First-principles data

At the PBE level, TaMo2N3 in Pmm2 shows a density of states within about 0.4 eV of the Fermi level of 0.445 states/eV per atom.

At the PBE level, La3NbO7 in Cmcm shows a volume of 15.2 Å³/atom. As measured, La3NbO7 (Cmcm) has a volume of 15.01 Å³/atom (diffraction).

At the PBE level, the (100) surface of LaTi2TaO8 in I-4m2 (7.1-Å-thick slab) shows a calculated band gap of 3.12 eV.

At the r²SCAN level, a neutral As vacancy in Al2PAs in R3m (calculated in a cell of 28 atoms) (remark: doubtful) shows a net spin moment of the cell of 1 μB.

According to LDA, W has a volume of 15.4 Å³/atom. Measurements on it find a volume of 15.85 Å³/atom (diffraction).

According to PBEsol, Sc2AlN3 in Immm has an elastic Debye temperature of 924.5 K.

According to LDA, a neutral Zn vacancy (site 3 of 3) in 6H-ZnS in P6_3mc (calculated in a cell of 36 atoms) has a calculated widest gap near the Fermi level of 1.819 eV and a calculated gap between filled and empty levels of 0.000 eV. In the lab, undoped ZnS (6H, P63mc) shows a band gap of 3.84 eV.

According to PBEsol, a neutral Sn vacancy in wurtzite SnC (36-site supercell, μ_Sn at the Sn-rich limit) has a defect formation energy of 6.51 eV.

At the r²SCAN level, Ca on the Sr site in cubic SrTiO3 (1-in-8 replacement) shows a lattice constant a of 3.907 Å and a change in volume per atom of -0.519 %.

At the HSE06@PBE level, a sheet of InGaSe2 in P3m1 (2 layers) shows an ionization energy of 6.04 eV.

According to r2SCAN+D4, the (11-20) surface of wurtzite MgO in P63mc (6.6 Å film) has an ionization energy of 5.86 eV. Experimentally, MgO (Fm-3m) has an ionisation energy of 6.7 eV (MIES).

According to r²SCAN, a neutral N vacancy (site 2 of 6) in Ga5AlN6 in Cm (calculated in a cell of 24 atoms) (remark: doubtful) has a net spin moment of the cell of 0.292 μB and a largest spin moment on one atom of 0.016 μB.

At the LDA level, MnBi2S2Te2 in R3m shows a largest spin moment on one atom of 4.605 μB.

At the LDA level, the (10-10) surface of eta-MgZn2 in P63/mmc (13.4 Å film) (remark: doubtful: it includes the strain energy of another functional's geometry) shows a surface energy of 1.34 J/m2.

At the LDA level, Bi on the Ge site in GeSi4C in P3m1 (1-in-4 replacement) shows a density of states within about 0.4 eV of the Fermi level of 0.179 states/eV per atom.

At the PBEsol level, Ag on the Au site in C15 NaAu2 (1-in-16 replacement) (remark: doubtful: the k-mesh, or the interpolation on it, may be too coarse) shows a density of states within about 0.4 eV of the Fermi level of 0.258 states/eV per atom.